Calculated properties

We ran rVV10 on ordered W₀.₅Mo₀.₅Te₂ (No. 187) and found that its unit cell dimension a is 3.597 Å, its c is 14.24 Å, its ρ is 8.220 g/cc, its mean nearest-neighbour distance is 2.767 Å and its average distance d_avg from W to the 6 nearest atoms is 2.769 Å.
As measured, undoped RuSi (P213) has a band gap of 0.26 eV (electrical transport). We ran DFT-r2SCAN on Si-site As (As_Si) in FeSi-type ruthenium monosilicide (1 out of 16) and found that its computed widest band gap in the vicinity of the Fermi level is 0.262 eV and its computed HOMO-LUMO gap is 0.000 eV.
When the (10-10) surface of Ta2V3Si (P63/mmc) (4.3 Å film) is calculated with DFT-PBE, the mean nearest-neighbour distance is 2.491 Å, the slab thickness between the outermost nuclei is 2.904 Å and the minimum atomic pair distance r_min is 2.206 Å.
We ran DFT-PBE on a (112̄0)-oriented Al₃PAs₂ surface (No. 156) (6.0 Å thick layer) and found that its E_surf is 0.80 J m⁻².